Simulation summary

Task: estimate the r2SCAN result for Al2SSe2 (C2/m) (remark: doubtful).
Answer: hole eff. mass (directional harmonic avg.) 0.650 mₑ

Q: What does r2SCAN+rVV10 give for LaNiRuSn2 (I-4m2)?
A: The volume is 21.3 Å³/atom.

Task: estimate the PBEsol result for KTlS (P3m1).
Answer: elastic constant C13 13.58 GPa, elastic constant C33 29.30 GPa, elastic constant C44 9.85 GPa, ν_H 0.297, longitudinal sound speed in the polycrystalline material 2.487 km s⁻¹ and v_t (polycrystal) 1.338 km s⁻¹

Q: What does r2SCAN give for PbCoCu2O4 (P4/mmm)?
A: The E_form is -0.84 eV/atom.

Q: What does HSE06 give for rock-salt CdO (-1.5% biaxial strain in the (110) plane) (remark: without LO-TO splitting)?
A: The ω_max(Γ) is 291 cm⁻¹.
As measured, unstrained CdO (rocksalt, Fm-3m) has a highest zone-centre phonon of 262 cm⁻¹ (infrared measurements).

Q: What does PET-OMat-S (machine-learned potential) give for Cs2CaBr2I2 (I4/mmm)?
A: The elastic constant C44 is 2.86 GPa, the highest Γ-point phonon frequency of the simulation cell is 182.8 cm⁻¹, the ν_H is 0.296, the longitudinal sound speed in the polycrystalline material is 2.316 km s⁻¹, the v_t (polycrystal) is 1.247 km s⁻¹ and the Debye characteristic temperature from elastic data is 115.2 K.

Q: What does optB86b-vdW give for In2AlNSb2 (P3m1)?
A: The mean density of states in a window of roughly ±0.2 eV centred on E_F is 0.200 states/eV per atom.

Task: estimate the LDA result for Pt5AlSn (P4/mmm).
Answer: mean density of states in a window of roughly ±0.2 eV centred on E_F 0.439 states/eV per atom

Task: estimate the HSE06 result for Ca3GeO5 (P-43m) (on the lattice of Sr3GeO5).
Answer: theoretical energy gap 3.63 eV

Task: estimate the HSE06 result for MnCoPtNi (Pmmm) (+1.5% biaxial strain in the (001) plane, other dimensions held).
Answer: frequency of the lowest Γ-point optical mode (negative values denote imaginary frequencies) 138.1 cm⁻¹

Q: What does rev-vdW-DF2 give for 2H-WS2 (P6_3/mmc)?
A: The volume is 18.0 Å³/atom.
In experiments on it, the volume is 17.68 Å³/atom (diffraction).

Q: What does r2SCAN give for LT-ZrMo2O8 (-2% uniaxial strain along [001]) (remark: without LO-TO splitting)?
A: The ω_max(Γ) is 1017 cm⁻¹.

Q: What does HSE06 give for ZrPtCu2 (P4/mmm) (remark: without LO-TO splitting)?
A: The ω_max(Γ) is 198 cm⁻¹.

Task: estimate the PBEsol result for Rb2PI5 (I4mm) (remark: without LO-TO splitting).
Answer: ω_max(Γ) 329 cm⁻¹

Task: estimate the HSE06 result for TaAlC2 (P4/mmm) (on the lattice of HfAlC2) (remark: without LO-TO splitting).
Answer: ω_max(Γ) 567 cm⁻¹

Q: What does PBEsol give for Fr2Na3I2Cl3 (Cm)?
A: The E_form is -1.69 eV/atom.

Q: What does HSE06 give for YFe2Ga2C (P4/mmm)?
A: The theoretical energy gap is 0.00 eV.

Q: What does HSE06 give for Mg3IrNi2In3 (P-62m)?
A: The theoretical energy gap is 0.00 eV.

Q: What does HSE06 give for Sr2ScRuO6 (Fm-3m) (on the lattice of Ba2ScRuO6) (remark: without LO-TO splitting)?
A: The ω_max(Γ) is 785 cm⁻¹.

Task: estimate the MS-PBEl result for SrMgLa2 (Fm-3m).
Answer: mean density of states in a window of roughly ±0.2 eV centred on E_F 0.981 states/eV per atom and mean Fermi speed 3.491 10⁵ m/s

Q: What does MACE-MPA-0+D3(BJ) (machine-learned potential) give for AcZn2VN4 (I-42m) (-1% uniaxial strain along [001])?
A: The axial stress under uniaxial loading (tensile positive) is -1.022 GPa.

Q: What does PBEsol give for rhombohedral KNbO3 (R3m) (+3% shear strain between [11-20] and [1-100]) (remark: without LO-TO splitting)?
A: The ω_max(Γ) is 572 cm⁻¹.
As measured, unstrained KNbO3 (R3m) has a highest zone-centre phonon of 600 cm⁻¹ (A1(TO) frequency).

Task: estimate the PBEsol result for Hf3PtS7Te (R3m).
Answer: volume 22.2 Å³/atom

Task: estimate the rVV10 result for ordered In0.25Ga0.75Te0.25Se0.25S0.5 (Cm) (remark: doubtful: the gap is so narrow that the bands may be inverted).
Answer: average electron effective mass 0.10 mₑ